| crystal | symmetry | case | functional | remark | result | experiment |
|---|---|---|---|---|---|---|
| CaPdF₆ | Fm3̄m | - | DFT-HSE06 | - | theoretical band gap 4.49 eV | - |
| Cd₂PtAg | Pmmm | - | DFT-PBEsol | - | lowest zone-center optical phonon frequency (negative if imaginary) 76.50 1/cm; λep 0.262; conduction-electron mean free path at room temperature 18.32 nm | - |
| PbTe₂ | I4/mcm | - | DFT-HSE06 | without LO-TO splitting | top zone-centre optical mode 186 1/cm | - |
| ZrPdAl | P6₃/mmc | constrained to the ZrNiAl lattice | DFT-PBEsol | - | density of states within about 0.2 eV of the Fermi energy 0.417 states/eV per atom; intraband plasma frequency ωp (isotropic average) 4.690 eV; ħω_p,ab 4.016 eV; c-axis Drude plasma frequency 5.808 eV; (ρλ)_avg over directions 13.29 10⁻¹⁶ Ω m²; basal-plane ρλ 17.30 10⁻¹⁶ Ω m² | - |
| TiTa₂Si₂ | P4/mbm | - | DFT-r2SCAN | - | phonon-limited basal-plane resistivity at room temperature 29.54 uOhm cm; ρc (phonon-limited, 300 K) 20.81 uOhm cm; λep 0.177; conduction-electron mean free path at room temperature 13.03 nm | - |
| KBiS₂ | P3̄m1 | - | M11-L | - | energy at which optical absorption first reaches 10 per micrometre 2.790 eV; power reflection coefficient at 589 nm 24.90 %; refractive index n (λ = 589 nm) 2.992; 589 nm extinction coefficient 0.000; refractive index n (λ = 193 nm) 1.037; 193 nm extinction coefficient 1.675 | - |
| ordered Sc₀.₇₅Al₀.₂₅N | Pm3̄m | at 5 GPa | MACE-MPA-0 (machine-learned potential) | - | volume per atom 10.6 Å^3/atom | - |
| BaAl₂Sn₂ | I4/mmm | - | TM | - | density of states within about 0.2 eV of the Fermi energy 0.329 states/eV per atom | - |
| ordered Mg₀.₅Hg₀.₅Te | P3m1 | - | MS-PBEl | doubtful: the gap is so narrow that the bands may be inverted | electron effective mass 0.04 m_0 | - |
| Ni₂B | I4/mcm | at 6 GPa | AM05 | - | density of states within about 0.2 eV of the Fermi energy 0.598 states/eV per atom | - |
| Hf₂NbZn | P4/mmm | - | DFT-PBEsol | - | volume per atom 18.4 Å^3/atom | - |
| TaNi₆Sn | P4/mmm | - | DFT (LDA) | - | density of states within about 0.2 eV of the Fermi energy 0.570 states/eV per atom | - |
| ScBi₂InO₆ | R3 | - | DFT-PBEsol | - | K0 106 GPa | - |
| Y₂Ti₂GeSi | P4mm | - | PET-OMat-S (machine-learned potential) | without LO-TO splitting | top zone-centre optical mode 291 1/cm | - |
| Zr3SSe5 | P3m1 | +1% biaxial strain in the (0001) plane | PET-OMat-S+D3(BJ) (machine-learned potential) | without LO-TO splitting | top zone-centre optical mode 306 1/cm | - |
| Bi₄O₇ | P1̄ | -1% biaxial strain parallel to (001) | DFT-r2SCAN | - | longest O–X distance (X = first-shell neighbor) 2.646 Å | - |
| InCdBiCl₆ | P312 | - | rev-vdW-DF2 | - | volume per atom 31.6 Å^3/atom | - |
| KAg₂CuO₂ | I4/mmm | - | DFT-PBEsol | - | density of states within about 0.2 eV of the Fermi energy 0.135 states/eV per atom | - |
| AgCuAl₂S₄ | I4̄2m | - | HISS | - | lowest zone-center optical phonon frequency (negative if imaginary) 77.32 1/cm | - |
| antiperovskite Gd₃AlC | - | (001) biaxial strain, ε∥ = -3.6%, ε⊥ = 0 | DFT (LDA) | - | net spin moment 4.23 μ_B/atom | - |
| RbMg₂BO₃Br₂ | R32 | - | SevenNet-l3i5 (machine-learned potential) | - | volume per atom 25.3 Å^3/atom | - |
| In₃GaSe₂S₂ | Cm | - | DFT (LDA) | - | ΔHf -0.55 eV per atom | - |
| Li₂RuBr₆ | R3̄ | - | rVV10 | - | K0 22 GPa | - |
| In₆PSb₅ | C222 | at 2 GPa | PET-OMat-S (machine-learned potential) | - | volume per atom 33.1 Å^3/atom | - |
| KLiBe₂As₂ | P3̄m1 | - | DFT-PBEsol | - | lowest zone-center optical phonon frequency (negative if imaginary) 80.91 1/cm; orientationally averaged electronic relative permittivity εr,∞ 8.568; n_avg (long-wavelength limit, mean over directions) 2.927 | - |
| MgLa2SnO6 | R-3 | +1.6% uniaxial strain along [0001] | DFT-r2SCAN | - | strain energy 2.163 meV/atom; longitudinal stress in uniaxial tension (+) or compression (−) 3.332 GPa | - |
| BN | F4̄3m | [111] axis strained uniaxially by -1% | PBE0-1/3 | - | theoretical lowest direct bandgap 12.09 eV | BN (hexagonal (layered), P63/mmc): smallest direct gap 6.42 eV (film, 300 K, photocurrent excitation spectroscopy) |
| ScMo₂Si₂ | P4/mbm | - | DFT-HSE06 | - | theoretical band gap 0.00 eV | - |
| ordered ScTe₀.₅Se₁.₅ | P1 | -1.5% biaxial strain parallel to (010) | DFT-r2SCAN | - | strain energy 2.687 meV/atom; mean in-plane stress σ∥ (positive = tensile) -1.118 GPa | - |
| Mg₂Co₃As | R3̄m | - | PBEsol+DMFT | - | largest persistent d-electron local moment in the paramagnet 0.455 μB; largest instantaneous d-shell moment m_inst 1.408 μB; m*/m_band 1.954 | - |
| Ba₄Zn₂SbAsBi₂ | Cm | - | optB88-vdW | doubtful: it includes the strain energy of another functional's geometry | ΔHf -0.88 eV per atom | - |
| 2H-YCuO₂ | - | +1% biaxial strain parallel to (0001) | BLYP | - | volume per atom 16.4 Å^3/atom | - |